Crystal; Symmetry; System; Theory; Remark; Result; observed
Au2InSn; P4/mmm, tetragonal; -; DFT (LDA); doubtful; ⟨vF⟩ 9.231 10⁵ m/s; -
RhAu8; I4/mmm, tetragonal; -; DFT-PBEsol; -; average volume per atom 16.6 Å3/atom; -
Sc4AsTeSeS; Imma, orthorhombic; Imma order with 50% unlike pairs; MACE-MPA-0 (machine-learned potential); -; heat of formation -1.53 eV per atom; -
chalcopyrite CdGeAs2; I-42d, tetragonal; -3.6% biaxial strain in the (100) plane, other dimensions held; hybrid DFT (HSE06); -; calculated minimum direct band gap 0.894 eV; unstrained CdGeAs2 (I-42d): band gap = 0.57 eV